Crystal & Space group & Theory & Atomic volume [Å^3/atom] & lab value \\
\hline
NiSeTa4 & P4/nmm & r²SCAN+rVV10 & 17.2 & - \\
rubidium tetrachlorochromate(II) & P21/c & r²SCAN+rVV10 & 29.6 & Rb2CrCl4 (I4/mmm): volume = 29.78 Å³/atom (diffraction) \\
lead tetrachloride & P21/c & DFT-PBE & 33.4 & PbCl4 (C2/c): volume = 30.40 Å³/atom (150 K, diffraction) \\
V2CH & Pbcn & DFT (r2SCAN) & 8.3 & - \\
BaCdO8S2 & P321 & hybrid DFT (HSE06) & 15.2 & - \\
AlCuTa & Cmcm & DFT (r2SCAN) & 14.3 & - \\
HgIn2S3Se & Ima2 & r²SCAN+rVV10 & 23.9 & - \\
Zn2Zr3 & P42/mnm & DFT-PBE & 19.7 & - \\
Co3SnZr2 & P-3m1 & DFT (r2SCAN) & 15.8 & - \\
AcO4Pu & R-3m & DFT (r2SCAN) & 14.6 & - \\
Hg2O4SrZn & I222 & HSEsol & 15.4 & - \\
Mn2O9Sr5 & Cm & r²SCAN+U & 14.0 & - \\
Y3Sc2Al5B20 & Cmmm & DFT (r2SCAN) & 9.8 & - \\
Ca2Ni5Sb5Zr3 & Imm2 & DFT-PBE & 20.2 & - \\
Al2FeO6V & R3 & DFT (r2SCAN) & 9.2 & - \\
Ca2Fe3O3S2 & P4/mmm & DFT (r2SCAN) & 13.7 & - \\